We ran PET-OMat-S (machine-learned potential) on Sn3Ge2Si7 (Cm) and found that its bulk modulus is 63 GPa.

When Ni<sub>7</sub>AgIn<sub>4</sub> (Imm2) (at p = 10 GPa) is calculated with r2SCAN, the volume is 13.5 Å³/atom.

When Nb<sub>3</sub>Al<sub>2</sub> (P4/mbm) (at p = 20 GPa) is calculated with MS2, the computed band gap is 0.00 eV.

We ran r2SCAN+D3(BJ) on VZr<sub>2</sub>Pt<sub>2</sub>S<sub>10</sub> (P-3m1) and found that its computed band gap is 0.00 eV.

We ran r2SCAN on Ba<sub>4</sub>CuAgSc<sub>2</sub>O<sub>8</sub> (I4/mmm) and found that its volume is 19.1 Å³/atom.

We ran LDA on carbon dioxide (CO<sub>2</sub>) (Pbcn) and found that its bulk modulus is 14 GPa. Experimentally, CO2 (Pa-3) has a bulk modulus of 8 GPa (from measured speeds of sound).

We ran PBEsol on Cs4CdZnSn2 (C2/m) (remark: without LO-TO splitting) and found that its top optical phonon is 218 cm-1.

We ran HSEsol on NiAgCu2In2 (P3m1) and found that its computed band gap is 0.00 eV.

When C6Al2Cl10N2S4 (P-1) (at 1.5 GPa) is calculated with rVV10, the hole mass (harmonic mean over directions) is 2.838 m_e.

When Zr<sub>10</sub>Cu<sub>4</sub>InGa (Cmmm) (at p = 15 GPa) is calculated with MACE-MPA-0 (machine-learned potential), the volume is 17.4 Å³/atom.

When AlMo (R-3m) is calculated with PBEsol, the density of states within about 0.4 eV of the Fermi level is 0.673 states/eV per atom and the energy relative to the C2/m structure is 136.5 meV/atom.

We ran HSE06 on Zn<sub>2</sub>HfGeO<sub>6</sub> (R3) and found that its computed band gap is 4.47 eV.

When In<sub>5</sub>Te<sub>6</sub> (C2/m) ((010) plane strained biaxially by -3%) is calculated with v2-sregTM, the computed band gap is 0.00 eV.

We ran MS-B86bl on Al<sub>3</sub>As<sub>2</sub>Se (P-3m1) and found that its energy of formation is -0.35 eV/atom.

When CaAg<sub>6</sub>Sn<sub>2</sub> (P4/mmm) is calculated with PBEsol, the bulk modulus is 76 GPa.

We ran N12 on MgPb<sub>3</sub>Se<sub>3</sub>Te (Pmm2) and found that its onset of strong absorption (10 per μm) is 1.446 eV, its reflectance at 589 nm is 54.73 %, its refractive index at 589 nm is 5.872, its extinction coefficient at 589 nm is 2.159, its refractive index at 193 nm is 1.335 and its extinction coefficient at 193 nm is 1.644.